Computed values

crystal & space group & case & functional & remark & result & experiment \\
\hline
ScCu2InO4 & C2/m & +1.5% uniaxial strain along [001] & DFT-r2SCAN & - & a 11.62 Å; lattice constant b 3.255 Å; lattice parameter c 5.764 Å; ρ 5.421 g/cm^3; mean distance to the closest neighbouring atom 1.911 Å; minimum first-shell coordination distance d_min of In 2.176 Å & - \\
V₂SSe₃ & P3m1 & -2% isotropic strain within the (0001) plane & optB86b-vdW & - & density of states within about 0.2 eV of the Fermi energy 0.537 states/eV per atom; near-EF spin polarization -10.86 %; highest spin moment of any atom 0.720 μB & - \\
CuNiSi₂ & Pmn2₁ & - & PET-OMat-S (machine-learned potential) & - & cell volume per atom 13 A^3/atom & - \\
NbCrS₄ & Cmmm & uniaxially strained by +1% along [001] & PET-OMat-S (machine-learned potential) & - & cell volume per atom 19 A^3/atom & - \\
V₂ZrHfSi₄ & Pmm2 & - & PET-OMat-S (machine-learned potential) & - & E_f -0.4 eV/atom & - \\
Ga2AlAs3 & Imm2 & +2% biaxial strain in the (001) plane, other dimensions held & GFN1-xTB (tight binding) & without LO-TO splitting & ω_max(Γ) 301 cm-1 & - \\
Co & Fm-3m & - & revPBE & - & single-crystal elastic constant C12 159.3 GPa; single-crystal elastic constant C44 135.7 GPa; highest spin moment of any atom 1.672 μB; ν_VRH 0.292; longitudinal sound speed in the polycrystalline material 6.047 km/s; isotropic aggregate VS 3.277 km/s & C12 160 GPa (298 K), C44 92 GPa (298 K), Poisson's ratio 0.337 (β (fcc), 298 K); Co (P63/mmc): longitudinal speed of sound 5.88 km/s (293 K); Co (cubic close-packed (fcc), nanocrystalline, Fm-3m): ordered moment 1.8 μB (film, 21.6 nm, for Co, 300 K, SQUID magnetometry); Co (fcc + hcp): transverse speed of sound 2.98 km/s (polycrystal, cast, mixed 33% fcc and 67% hcp) \\
CuNiHf₂ & Amm2 & +1% isotropic strain within the (001) plane & DFT-PBEsol & - & a 4.107 Å; lattice constant b 3.258 Å; lattice parameter c 9.717 Å; ρ 12.24 g/cm^3; mean distance to the closest neighbouring atom 2.626 Å; minimum first-shell coordination distance d_min of Cu 2.558 Å & - \\